crystal	space group	case	method	result	measured
ordered Mg0.5Cd0.5S0.5Te0.5	No. 156	-0.5% uniaxial strain parallel to [0001]	HSE06	unit-cell edge length a 4.365 Å; c 7.049 Å; D_calc 4.231 g/cm3; avg. NN distance r_NN 2.557 Å; minimum first-shell distance around S 2.434 Å; maximum first-shell bond length around sulfur 2.622 Å	-
Zr2N2O	No. 139	-	r2SCAN	unit-cell edge length a 4.014 Å; c 11.06 Å; D_calc 4.219 g/cm3; avg. NN distance r_NN 2.043 Å	-
ordered BeBr1.5Cl0.5	No. 1	-	HSE06+D3	unit-cell edge length a 5.445 Å; unit cell dimension b 5.656 Å; c 6.640 Å; D_calc 2.954 g/cm3; avg. NN distance r_NN 2.101 Å; average distance between Cl and its 2 nearest neighbours 2.019 Å	-
Ba2PdAuP2	No. 187	-	PBEsol	unit-cell edge length a 4.253 Å; c 9.262 Å; D_calc 7.325 g/cm3; avg. NN distance r_NN 2.742 Å; minimum first-shell distance around Ba 3.315 Å; maximum first-shell bond length around barium 3.436 Å	-
Rb2NaGaI4	No. 10	at p = 1 GPa	r2SCAN	unit-cell edge length a 8.320 Å; unit cell dimension b 4.778 Å; c 8.476 Å; D_calc 4.017 g/cm3; avg. NN distance r_NN 3.333 Å; minimum first-shell distance around I 3.243 Å	-
SrAuCuSi2	No. 119	+1.6% uniaxial strain parallel to [001]	r2SCAN	unit-cell edge length a 4.261 Å; c 10.28 Å; D_calc 7.193 g/cm3; avg. NN distance r_NN 2.631 Å; minimum first-shell distance around Sr 3.249 Å; maximum first-shell bond length around strontium 3.338 Å	-
L12 FePd3	-	at p = 5 GPa	r2SCAN	unit-cell edge length a 3.828 Å; D_calc 11.10 g/cm3; avg. NN distance r_NN 2.707 Å; minimum first-shell distance around Pd 2.707 Å; maximum first-shell bond length around palladium 2.707 Å; volume change -2.483 %	FePd3 (AuCu3 type, Pm-3m): a = 3.852 Å (296 K, partially ordered, 12% Pd on Fe sites, neutron powder diffraction)
ordered In0.25Ga0.5Al0.25Sb	No. 111	-	HSE06	unit-cell edge length a 6.244 Å; c 6.257 Å; D_calc 5.229 g/cm3; avg. NN distance r_NN 2.691 Å; minimum first-shell distance around Ga 2.676 Å; maximum first-shell bond length around gallium 2.676 Å	-
SnGe4C	No. 119	-	r2SCAN	unit-cell edge length a 3.846 Å; c 16.73 Å; D_calc 5.652 g/cm3; avg. NN distance r_NN 2.324 Å; minimum first-shell distance around C 2.188 Å; maximum first-shell bond length around carbon 2.188 Å	-
ordered MgSe0.5Te0.5	No. 122	-	r2SCAN	unit-cell edge length a 6.204 Å; c 12.35 Å; D_calc 3.565 g/cm3; avg. NN distance r_NN 2.637 Å; minimum first-shell distance around Mg 2.588 Å; maximum first-shell bond length around magnesium 2.784 Å	-
BaIn2Ga2	No. 139	(110) in-plane biaxial strain of +1.2%	r2SCAN	unit-cell edge length a 4.799 Å; c 11.44 Å; D_calc 6.386 g/cm3; avg. NN distance r_NN 2.896 Å; minimum first-shell distance around Ba 3.599 Å; maximum first-shell bond length around barium 3.732 Å	-
α-RbN3	-	-	r2SCAN	unit-cell edge length a 6.313 Å; c 7.481 Å; D_calc 2.840 g/cm3; avg. NN distance r_NN 1.657 Å; average nearest-neighbor distance for nitrogen atoms 1.177 Å	a = 6.36 Å (tetragonal), density 2.787 g/cm³ (tetragonal F5_2)
CuPb2As3	No. 9	(010) in-plane biaxial strain of +1.5%	r2SCAN	unit-cell edge length a 7.527 Å; unit cell dimension b 12.65 Å; c 7.500 Å; D_calc 6.957 g/cm3; avg. NN distance r_NN 2.508 Å; minimum first-shell distance around As 2.374 Å	-
BaMgPdCd	R3m	-	r2SCAN	unit-cell edge length a 4.778 Å; c 17.29 Å; D_calc 5.544 g/cm3; avg. NN distance r_NN 2.907 Å	-
MgCoGe	No. 129	(001) in-plane biaxial strain of +0.75%	r2SCAN	unit-cell edge length a 3.885 Å; c 6.077 Å; D_calc 5.643 g/cm3; avg. NN distance r_NN 2.494 Å; minimum first-shell distance around Co 2.373 Å; maximum first-shell bond length around cobalt 2.373 Å	unstrained MgCoGe (P4/nmm): a = 3.896, c = 6.193 Å (X-ray diffraction)
Hf3SSe4Te	No. 156	-1% uniaxial strain parallel to [11-20]	r2SCAN+D3(BJ)	unit-cell edge length a 3.757 Å; c 18.84 Å; D_calc 7.337 g/cm3; avg. NN distance r_NN 2.656 Å; minimum first-shell distance around Te 2.862 Å; maximum first-shell bond length around tellurium 2.871 Å	-